Simulation summary

DFT-PBE predicts that Ba2AgInO4 (P4/mmm) has a unit cell dimension a of 4.201 angstrom, a cell parameter along the c axis of 8.688 angstrom, a theoretical density of 6.079 g/cm3 and a mean nearest-neighbour distance of 2.259 angstrom.

DFT-PBE predicts that RuPb2TaO6 (Fm-3m) has a unit cell dimension a of 8.068 angstrom, a theoretical density of 10.02 g/cm3, a mean nearest-neighbour distance of 2.174 angstrom, a shortest Pb–neighbor distance in the first coordination shell of 2.852 angstrom and a longest Pb bond length in the first coordination shell of 2.852 angstrom.

DFT-PBEsol predicts that ScBiMn2O6 (R3) has a unit cell dimension a of 5.333 angstrom, a cell parameter along the c axis of 13.83 angstrom, a theoretical density of 6.725 g/cm3, a mean nearest-neighbour distance of 2.020 angstrom, a shortest Sc–neighbor distance in the first coordination shell of 2.112 angstrom and a longest Sc bond length in the first coordination shell of 2.176 angstrom.

DFT-PBEsol predicts that ZrTi5N6 (C2/m) (+1.5% strain applied along the [100] axis) has a unit cell dimension a of 5.315 angstrom, a unit-cell parameter b of 9.041 angstrom, a cell parameter along the c axis of 5.215 angstrom, a theoretical density of 5.835 g/cm3, a mean nearest-neighbour distance of 2.095 angstrom and a shortest N–neighbor distance in the first coordination shell of 2.066 angstrom.

DFT-r2SCAN predicts that TaVN2 (P3m1) (-3% strain applied along the [0001] axis) has a unit cell dimension a of 3.557 angstrom, a cell parameter along the c axis of 12.26 angstrom, a theoretical density of 9.638 g/cm3, a mean nearest-neighbour distance of 1.995 angstrom, a shortest V–neighbor distance in the first coordination shell of 1.912 angstrom and a longest V bond length in the first coordination shell of 2.070 angstrom.

DFT-PBEsol gives ordered CoSi0.25Ge0.75 (R3) a unit cell dimension a of 6.415 angstrom, a cell parameter along the c axis of 7.796 angstrom, a theoretical density of 8.638 g/cm3, a mean nearest-neighbour distance of 2.331 angstrom, a shortest Co–neighbor distance in the first coordination shell of 2.305 angstrom and a longest Co bond length in the first coordination shell of 2.821 angstrom.

DFT-r2SCAN gives tetragonal zirconium trialuminide (biaxial ε∥ = +3%, (001) plane) a unit cell dimension a of 4.118 angstrom, a cell parameter along the c axis of 16.99 angstrom, a theoretical density of 3.970 g/cm3, a mean nearest-neighbour distance of 2.893 angstrom, a shortest Zr–neighbor distance in the first coordination shell of 2.874 angstrom and a longest Zr bond length in the first coordination shell of 3.044 angstrom. In experiments on unstrained ZrAl3 (tetragonal, I4/mmm), the density is 4.1 g/cm³. In experiments on unstrained ZrAl3 (ZrAl3 type (D0_23), I4/mmm), a = 4.01, c = 17.29 Å.

DFT-r2SCAN predicts that LaTeCl (P4/nmm) (-2.4% strain applied along the [110] axis) has a unit cell dimension a of 4.510 angstrom, a cell parameter along the c axis of 8.377 angstrom, a theoretical density of 5.886 g/cm3, a mean nearest-neighbour distance of 3.118 angstrom, a shortest Cl–neighbor distance in the first coordination shell of 3.024 angstrom and a longest Cl bond length in the first coordination shell of 3.233 angstrom. Experimentally, unstrained LaTeCl (P4/nmm) has a = 4.517, c = 8.274 Å (X-ray diffraction).